In experiments on unstrained Sr2ZnN2 (I4/mmm), the volume is 19.24 Å³/atom (diffraction). With PET-MAD-S 1.6 (machine-learned potential), we obtain for Sr2ZnN2 (I4/mmm) (+2% biaxial strain in the (001) plane) an average volume per atom of 19.5 Å³ per atom.
With DFT-PBE, we obtain for Ti2NBr (P-6m2) (+2% biaxial strain in the (0001) plane) an electronic density of states near the Fermi level (within about 0.2 eV) of 0.702 states/eV per atom, an average Fermi velocity of 2.772 10⁵ m/s, a strain energy of 10.86 meV per atom and a ⟨σ$_{∥}$⟩ (tension positive) of 6.057 GPa.
Calculations on Cu$_{6}$SeS$_{5}$ (P3m1) (at a pressure of 4.5 GPa) with DFT-PBE yield a volume strain ε$_{V}$ of -5.275 %.
Calculations on Cd$_{3}$Hg$_{3}$S$_{3}$TeSe$_{2}$ (P31m) with DFT-PBEsol yield a ΔH$_{f}$ of -0.33 eV per atom.